DFT results

DFT-HSE06 run on TlGa2F7 (I4/mmm) finished: calculated least direct gap = 4.29 eV
DFT-HSE06 run on Na5TlS4 (P21212, No. 18) finished: calculated least direct gap = 2.37 eV
DFT-HSE06 run on NaBaH3 (Imma) finished: calculated least direct gap = 3.42 eV
r2SCANh run on LiCaSb (Pnma, No. 62) finished: calculated least direct gap = 1.42 eV, density = 3.81 g/cm³, energy above competing phases = -86 meV/atom
r2SCAN+U+rVV10 run on CsCrCl3 (I4/mcm, No. 140) finished: calculated least direct gap = 0.44 eV
DFT-HSE06 run on Tl2AgTaS4 (Fddd, No. 70) finished: calculated least direct gap = 2.90 eV
r2SCAN+U run on Cs2NiO4 (Pnma) finished: calculated least direct gap = 1.26 eV
HSEsol run on Cd3PCl3 (P-3m1, No. 164) finished: calculated least direct gap = 3.08 eV, density = 4.43 g/cm³, energy above competing phases = 6 meV/atom; vs lab value: Cd3PCl3 (trigonal, P-3): density = 4.4 g/cm³ (powder, measured density)
DFT-HSE06 run on NaCa3ScS5 (Cm, No. 8) finished: calculated least direct gap = 3.45 eV
DFT-HSE06 run on Ba2ZnCl6 (P21/c, No. 14) finished: calculated least direct gap = 6.07 eV
DFT-HSE06 run on YAg3Cl6 (R3, No. 146) finished: calculated least direct gap = 4.06 eV
DFT-HSE06 run on Li2GaAlSe4 (I-4, No. 82) finished: calculated least direct gap = 3.58 eV, density = 3.77 g/cm³, energy above competing phases = 0 meV/atom
DFT-HSE06 run on Ca6WMoO12 (P-1, No. 2) finished: calculated least direct gap = 4.13 eV
DFT-HSE06 run on Ba3Zr2Os2O12 (Pn-3m, No. 224) finished: calculated least direct gap = 1.36 eV, density = 7.29 g/cm³
r2SCAN+U run on RbMgVCl6 (P312, No. 149) finished: calculated least direct gap = 1.60 eV
DFT-HSE06 run on Cs4Au3I13 (Im-3) finished: calculated least direct gap = 0.58 eV
r2SCANh run on SrCaMgP2 (P3m1, No. 156) finished: calculated least direct gap = 2.74 eV, density = 2.73 g/cm³
r2SCAN+U run on BiMnO3 (C2/c) finished: calculated least direct gap = 0.29 eV; vs lab value: band gap = 0.9 eV (monoclinic distorted perovskite, powder, soft X-ray emission and absorption)
DFT-HSE06 run on FeGaF6 (R-3, No. 148) finished: calculated least direct gap = 5.29 eV
DFT-HSE06 run on NaSnCl3 (R3c, No. 161) finished: calculated least direct gap = 4.35 eV
DFT-HSE06 run on KAlF3 (Fm-3m, No. 225) finished: calculated least direct gap = 4.47 eV
r2SCAN+U run on MnPdF6 (P-31c, No. 163) finished: calculated least direct gap = 1.04 eV
DFT-HSE06 run on Zn2Hf3Ta2O13 (P-1) finished: calculated least direct gap = 4.91 eV, density = 7.22 g/cm³, energy above competing phases = 104 meV/atom
DFT-HSE06 run on TlBiO2I (P4/mmm, No. 123) finished: calculated least direct gap = 2.66 eV
DFT-PBE run on GeS2 (P42/nmc) finished: calculated least direct gap = 1.44 eV
DFT-HSE06 run on Ag2BaSiTe4 (I222, No. 23) finished: calculated least direct gap = 0.37 eV
r2SCAN+rVV10 run on PtPoO4 (P21212, No. 18) finished: calculated least direct gap = 0.73 eV
DFT-HSE06 run on CaTaF7 (Imma, No. 74) finished: calculated least direct gap = 7.04 eV, density = 2.90 g/cm³
DFT-HSE06 run on ordered AsSe0.5S0.5 (P21, No. 4) finished: calculated least direct gap = 1.38 eV
DFT-r2SCAN run on BaYFe2O6 (Pc, No. 7) finished: calculated least direct gap = 0.57 eV
DFT-HSE06 run on Cs2NaMoF6 (Fm-3m, No. 225) finished: calculated least direct gap = 4.58 eV
DFT-r2SCAN run on KSbF6 (R-3, No. 148) finished: calculated least direct gap = 6.50 eV